DFT results

| formula | symmetry | case | theory | result | expt. |
|---|---|---|---|---|---|
| thortveitite-type Cd2As2O7 | C2/m | - | PBEsol | unit-cell parameter a 6.983 Å; b-axis lattice constant 9.098 Å; c-axis lattice parameter 4.906 Å; D_calc 5.293 g/cm³; ⟨dNN⟩ 1.800 Å; interaxial angle β in the conventional cell 101.6 ° | a = 6.945, b = 9.037, c = 4.853 Å (X-ray diffraction, on the paper's own axes) |
| Fe2PtPd3Ni2 | Pmm2 | (001)-plane biaxial strain: +1.6% | PBEsol | unit-cell parameter a 3.776 Å; b-axis lattice constant 3.812 Å; c-axis lattice parameter 7.304 Å; D_calc 11.74 g/cm³; ⟨dNN⟩ 2.581 Å; minimum distance from Pd to its nearest neighbors 2.532 Å | - |
| HfNbS4 | - | 2D sheet, uniaxially strained by -1.2% along a shortest lattice vector | PBEsol | unit-cell parameter a 3.394 Å; b-axis lattice constant 6.003 Å; ⟨dNN⟩ 2.475 Å; geometric thickness (center to center of the outermost atoms) 3.027 Å; minimum distance from S to its nearest neighbors 2.468 Å; distance from S to its farthest first-shell neighbor 2.518 Å | - |
| CoNiGeSi | P2_1/m | (010)-plane biaxial strain: +2% | PBEsol | unit-cell parameter a 5.346 Å; b-axis lattice constant 3.098 Å; c-axis lattice parameter 5.952 Å; D_calc 7.355 g/cm³; ⟨dNN⟩ 2.287 Å; minimum distance from Ni to its nearest neighbors 2.293 Å | - |
| KOs2S6 | Fd-3m | at a pressure of 8 GPa | r2SCAN | unit-cell parameter a 11.44 Å; D_calc 5.431 g/cm³; ⟨dNN⟩ 2.394 Å; minimum distance from K to its nearest neighbors 3.209 Å; distance from K to its farthest first-shell neighbor 3.209 Å; volumetric strain -12.46 % | - |
| Pt2Co2GeSi3 | Pm | (001)-plane biaxial strain: -2.4% | PBEsol | unit-cell parameter a 5.163 Å; b-axis lattice constant 3.364 Å; c-axis lattice parameter 6.066 Å; D_calc 10.48 g/cm³; ⟨dNN⟩ 2.332 Å; minimum distance from Co to its nearest neighbors 2.300 Å | - |
| VFeNiSi | I-4m2 | - | PBE | unit-cell parameter a 4.082 Å; c-axis lattice parameter 5.519 Å; D_calc 6.990 g/cm³; ⟨dNN⟩ 2.464 Å; minimum distance from V to its nearest neighbors 2.464 Å; distance from V to its farthest first-shell neighbor 2.886 Å | - |
| SnSi3O8 | C2 | - | LDA | unit-cell parameter a 6.980 Å; b-axis lattice constant 6.922 Å; c-axis lattice parameter 7.045 Å; D_calc 3.229 g/cm³; ⟨dNN⟩ 1.641 Å; interaxial angle β in the conventional cell 90.21 ° | - |
| ZnHgSSe | R3m | (0001)-plane biaxial strain: +0.5% | PBEsol | unit-cell parameter a 4.090 Å; c-axis lattice parameter 19.88 Å; D_calc 6.521 g/cm³; ⟨dNN⟩ 2.408 Å; minimum distance from Hg to its nearest neighbors 2.540 Å; distance from Hg to its farthest first-shell neighbor 2.636 Å | - |
| Pt3NiAl4 | R3 | - | PBEsol | unit-cell parameter a 6.806 Å; c-axis lattice parameter 8.313 Å; D_calc 11.23 g/cm³; ⟨dNN⟩ 2.508 Å | - |
| Ca2PbO4 | Pbam | - | r2SCAN | unit-cell parameter a 5.853 Å; b-axis lattice constant 9.791 Å; c-axis lattice parameter 3.398 Å; D_calc 5.993 g/cm³; ⟨dNN⟩ 2.227 Å | a = 5.832, b = 9.766, c = 3.375 Å (diffraction, on the paper's own axes) |
| Ag2I3 | R-3c | - | PBE | unit-cell parameter a 7.485 Å; c-axis lattice parameter 20.36 Å; D_calc 6.016 g/cm³; ⟨dNN⟩ 2.982 Å; minimum distance from Ag to its nearest neighbors 2.982 Å; distance from Ag to its farthest first-shell neighbor 3.020 Å | - |
| Ag2In2SeTe3 | C2 | - | PBEsol | unit-cell parameter a 13.96 Å; b-axis lattice constant 6.340 Å; c-axis lattice parameter 6.317 Å; D_calc 6.014 g/cm³; ⟨dNN⟩ 2.666 Å; interaxial angle β in the conventional cell 116.4 ° | - |
| MgTa2O6 | P4_2/mnm | at a pressure of 16 GPa | PBEsol | unit-cell parameter a 4.601 Å; c-axis lattice parameter 9.023 Å; D_calc 8.383 g/cm³; ⟨dNN⟩ 1.958 Å; minimum distance from Ta to its nearest neighbors 1.949 Å; distance from Ta to its farthest first-shell neighbor 1.970 Å | MgTa2O6 (tri-rutile, P42/mnm) at ambient pressure: a = 4.719, c = 9.2 Å (powder, diffraction) |
| Zn6S2Se3Te | P3m1 | - | PBEsol | unit-cell parameter a 3.961 Å; c-axis lattice parameter 19.54 Å; D_calc 5.134 g/cm³; ⟨dNN⟩ 2.394 Å; minimum distance from Zn to its nearest neighbors 2.303 Å; distance from Zn to its farthest first-shell neighbor 2.616 Å | - |
| fluorite CdF2 | - | at a pressure of 3 GPa | r2SCAN | unit-cell parameter a 5.360 Å; D_calc 6.489 g/cm³; ⟨dNN⟩ 2.321 Å; minimum distance from Cd to its nearest neighbors 2.321 Å; distance from Cd to its farthest first-shell neighbor 2.321 Å; volumetric strain -2.426 % | CdF2 (Fm-3m) at ambient pressure: density 6.33 g/cm³ (298 K); CdF2 (cubic, Fm-3m) at ambient pressure: a = 5.388 Å |
| W3MoO12 | P4/mmm | +1% biaxial strain in the (001) plane | PBEsol | unit-cell parameter a 7.682 Å; c-axis lattice parameter 3.798 Å; D_calc 6.221 g/cm³; ⟨dNN⟩ 1.908 Å; minimum distance from W to its nearest neighbors 1.899 Å; distance from W to its farthest first-shell neighbor 1.925 Å | - |
| FeCoNi | P2/m | +0.8% uniaxial strain along [001] | PBE | unit-cell parameter a 4.352 Å; b-axis lattice constant 2.499 Å; c-axis lattice parameter 6.191 Å; D_calc 8.559 g/cm³; ⟨dNN⟩ 2.494 Å; minimum distance from Fe to its nearest neighbors 2.489 Å | - |
| Ba2VRuO6 | Fmmm | - | PBE+U | unit-cell parameter a 7.911 Å; b-axis lattice constant 8.031 Å; c-axis lattice parameter 8.155 Å | - |
| PdTa2S2Se4 | C2/m | +2% biaxial strain in the (010) plane | PBE+D3(BJ) | unit-cell parameter a 12.30 Å; b-axis lattice constant 3.299 Å; c-axis lattice parameter 10.60 Å; D_calc 7.361 g/cm³; ⟨dNN⟩ 2.478 Å; minimum distance from Ta to its nearest neighbors 2.479 Å | - |
| Hf3TiN4 | Pm-3m | - | PBEsol | unit-cell parameter a 4.436 Å; D_calc 12.16 g/cm³; ⟨dNN⟩ 2.218 Å | - |
| HfO2 | P42/nmc | -1.2% biaxial strain in the (001) plane | PBEsol | unit-cell parameter a 3.510 Å; c-axis lattice parameter 5.159 Å; D_calc 11.00 g/cm³; ⟨dNN⟩ 2.045 Å; minimum distance from O to its nearest neighbors 2.045 Å; distance from O to its farthest first-shell neighbor 2.045 Å | unstrained HfO2 (phase not stated): density 10.108 g/cm³ (X-ray diffraction) |
| MgZn4S4Se | R3m | (0001)-plane biaxial strain: +2.4% | PBEsol | unit-cell parameter a 3.958 Å; c-axis lattice parameter 46.77 Å; D_calc 3.871 g/cm³; ⟨dNN⟩ 2.359 Å; minimum distance from S to its nearest neighbors 2.320 Å; distance from S to its farthest first-shell neighbor 2.455 Å | - |
| W3MoSe5Te3 | Pm | - | PBE+D3(BJ) | unit-cell parameter a 5.816 Å; b-axis lattice constant 3.361 Å; c-axis lattice parameter 13.17 Å; D_calc 9.191 g/cm³; ⟨dNN⟩ 2.583 Å; interaxial angle β in the conventional cell 90.01 ° | - |
| NiWO4 | P2/c | +1.2% uniaxial strain along [100] | PBE | unit-cell parameter a 4.670 Å; b-axis lattice constant 5.687 Å; c-axis lattice parameter 4.952 Å; D_calc 7.740 g/cm³; ⟨dNN⟩ 1.899 Å; minimum distance from Ni to its nearest neighbors 2.049 Å | NiWO4 (P2/c): a = 4.599, b = 5.664, c = 4.91 Å (powder X-ray diffraction, on the paper's own axes) |
| Hf2Si2PI | P4mm | uniaxial strain ε = +1% along [001] | PBEsol | unit-cell parameter a 3.555 Å; c-axis lattice parameter 8.941 Å; D_calc 8.391 g/cm³; ⟨dNN⟩ 2.658 Å; minimum distance from P to its nearest neighbors 2.645 Å; distance from P to its farthest first-shell neighbor 2.645 Å | - |
| ZnFe2Se4 | Fd-3m | FM spin arrangement | PBE | unit-cell parameter a 10.23 Å; D_calc 6.109 g/cm³; ⟨dNN⟩ 2.429 Å | - |
| LiScAs2O7 | C2 | uniaxial strain ε = -1.2% along [100] | PBEsol | unit-cell parameter a 6.685 Å; b-axis lattice constant 8.609 Å; c-axis lattice parameter 4.898 Å; D_calc 3.808 g/cm³; ⟨dNN⟩ 1.762 Å; minimum distance from Li to its nearest neighbors 2.070 Å | LiScAs2O7 (C2): a = 6.79, b = 8.532, c = 4.845 Å (single crystal, 293 K, single-crystal X-ray diffraction, on the paper's own axes) |
| CaAl2Si2 | P-3m1 | - | PBEsol | unit-cell parameter a 4.131 Å; c-axis lattice parameter 6.983 Å; D_calc 2.417 g/cm³; ⟨dNN⟩ 2.602 Å | a = 4.13, c = 7.145 Å (diffraction) |
| MgAgAs-type HoAuSn | - | - | PBEsol | unit-cell parameter a 6.669 Å; D_calc 10.76 g/cm³; ⟨dNN⟩ 2.888 Å; minimum distance from Sn to its nearest neighbors 2.888 Å; distance from Sn to its farthest first-shell neighbor 2.888 Å | a = 6.624 Å (diffraction) |
| Ba3CdTa2O9 | P-3m1 | -0.75% biaxial strain in the (0001) plane | PBE | unit-cell parameter a 5.906 Å; c-axis lattice parameter 7.403 Å; D_calc 7.652 g/cm³; ⟨dNN⟩ 2.193 Å; minimum distance from Ba to its nearest neighbors 2.929 Å; distance from Ba to its farthest first-shell neighbor 3.066 Å | unstrained Ba3CdTa2O9 (P-3m1): a = 5.88, c = 7.21 Å (powder XRD) |
| PbZnNCl | P3m1 | (0001)-plane biaxial strain: -1.5% | rev-vdW-DF2 | unit-cell parameter a 3.533 Å; c-axis lattice parameter 8.219 Å; D_calc 6.020 g/cm³; ⟨dNN⟩ 2.118 Å; minimum distance from Cl to its nearest neighbors 2.436 Å; distance from Cl to its farthest first-shell neighbor 2.436 Å | - |